Simulation summary

We ran PBE on Fe₄Ga₈Pr (I4/mmm) and found that its lattice parameter along the a axis is 8.830 Å and its lattice parameter c is 5.078 Å.

We ran PBE+D3(BJ) on AsIMo (R3m) (ε_[11̄00] = -1%, uniaxial) and found that its lattice parameter along the a axis is 3.381 Å, its lattice parameter c is 19.10 Å, its density is 7.801 g/cm³, its mean nearest-neighbour distance is 2.615 Å, its smallest first-neighbour distance of arsenic is 2.546 Å and its maximum first-shell bond length around arsenic is 2.552 Å.

When S₄TiZr (P3̄m1) is calculated with PBE+D3(BJ), the lattice parameter along the a axis is 3.509 Å, the lattice parameter c is 11.21 Å, the density is 3.713 g/cm³ and the mean nearest-neighbour distance is 2.488 Å.

When NbSi₆Ta₂ (C222) (P = 5 GPa) is calculated with PBE, the lattice parameter along the a axis is 4.761 Å, the unit-cell parameter b is 8.250 Å, the lattice parameter c is 6.553 Å, the density is 8.042 g/cm³, the mean nearest-neighbour distance is 2.563 Å and the smallest first-neighbour distance of tantalum is 2.598 Å.

When MnAu (Pm-3m) is calculated with PBEsol, the lattice parameter along the a axis is 3.137 Å, the density is 13.55 g/cm³ and the mean nearest-neighbour distance is 2.717 Å. As measured, it has a = 3.255 Å (β, CsCl type).

We ran PBEsol on GaIn₂N₄Sc (Cm) (-0.5% (001) biaxial strain) and found that its lattice parameter along the a axis is 12.46 Å, its unit-cell parameter b is 3.411 Å, its lattice parameter c is 5.953 Å, its density is 5.929 g/cm³, its mean nearest-neighbour distance is 2.033 Å and its smallest first-neighbour distance of scandium is 2.050 Å.

We ran PBE on Ni₅Sc (P6/mmm) (ε_[0001] = -0.8%, uniaxial) and found that its lattice parameter along the a axis is 4.755 Å, its lattice parameter c is 3.933 Å, its density is 7.297 g/cm³, its mean nearest-neighbour distance is 2.446 Å, its smallest first-neighbour distance of scandium is 2.746 Å and its maximum first-shell bond length around scandium is 3.085 Å. Experimentally, unstrained Ni5Sc (P6/mmm) has a = 4.69, c = 3.887 Å (diffraction).

When GeO₄Si (C2) (+1.5% (001) biaxial strain) is calculated with PBE, the lattice parameter along the a axis is 5.246 Å, the unit-cell parameter b is 8.934 Å, the lattice parameter c is 8.499 Å, the density is 2.749 g/cm³, the mean nearest-neighbour distance is 1.665 Å and the smallest first-neighbour distance of germanium is 1.755 Å.

When C (Fd-3m) is calculated with PBEsol, the lattice parameter along the a axis is 3.555 Å, the density is 3.551 g/cm³ and the mean nearest-neighbour distance is 1.539 Å. When it is measured, a = 3.56 Å (diamond, 298 K) and the density is 3.5 g/cm³ (diamond, CVD).

We ran PBE on 8H-zinc sulfide and found that its lattice parameter along the a axis is 3.848 Å, its lattice parameter c is 25.16 Å, its density is 4.011 g/cm³, its mean nearest-neighbour distance is 2.357 Å, its smallest first-neighbour distance of sulfur is 2.357 Å and its maximum first-shell bond length around sulfur is 2.361 Å. As measured, it has a = 3.82, c = 24.96 Å (8H). As measured, ZnS (wurtzite, P63mc) has a density of 4.087 g/cm³ (298 K, artificial, 0.15% Fe total impurity).

When AlGaInP₃ (P3m1) (-2% (0001) biaxial strain) is calculated with PBEsol, the lattice parameter along the a axis is 3.873 Å, the lattice parameter c is 9.833 Å, the density is 3.958 g/cm³, the mean nearest-neighbour distance is 2.375 Å, the smallest first-neighbour distance of aluminum is 2.348 Å and the maximum first-shell bond length around aluminum is 2.368 Å.

When CoNi₄Si₁₀ (I4/m) (+1% (001) biaxial strain) is calculated with r2SCAN, the lattice parameter along the a axis is 8.538 Å, the lattice parameter c is 5.297 Å, the density is 4.942 g/cm³, the mean nearest-neighbour distance is 2.312 Å, the smallest first-neighbour distance of cobalt is 2.310 Å and the maximum first-shell bond length around cobalt is 2.310 Å.

When Mo₄S₃Se₃Te₂ (Pm) (-1% (001) biaxial strain) is calculated with PBE+D3(BJ), the lattice parameter along the a axis is 5.611 Å, the unit-cell parameter b is 3.249 Å, the lattice parameter c is 12.82 Å, the density is 6.905 g/cm³, the mean nearest-neighbour distance is 2.479 Å and the smallest first-neighbour distance of tellurium is 2.698 Å.

When GaInSeTe (P6̄m2) is calculated with r²SCAN+D3(BJ), the lattice parameter along the a axis is 4.047 Å, the lattice parameter c is 16.97 Å, the density is 5.399 g/cm³ and the mean nearest-neighbour distance is 2.595 Å.

We ran PBEsol on BaCaHfO₆Zr (Pmmm) (P = 6 GPa) and found that its lattice parameter along the a axis is 4.078 Å, its unit-cell parameter b is 5.773 Å, its lattice parameter c is 5.779 Å, its density is 6.629 g/cm³, its mean nearest-neighbour distance is 2.202 Å and its smallest first-neighbour distance of hafnium is 2.033 Å.

When Ag9InSnSb (P4mm) (+2.4% uniaxial strain along [110]) is calculated with PBE, the lattice parameter along the a axis is 4.273 Å, the lattice parameter c is 12.87 Å, the density is 9.380 g/cm³, the mean nearest-neighbour distance is 2.974 Å, the smallest first-neighbour distance of silver is 2.973 Å and the maximum first-shell bond length around silver is 3.068 Å.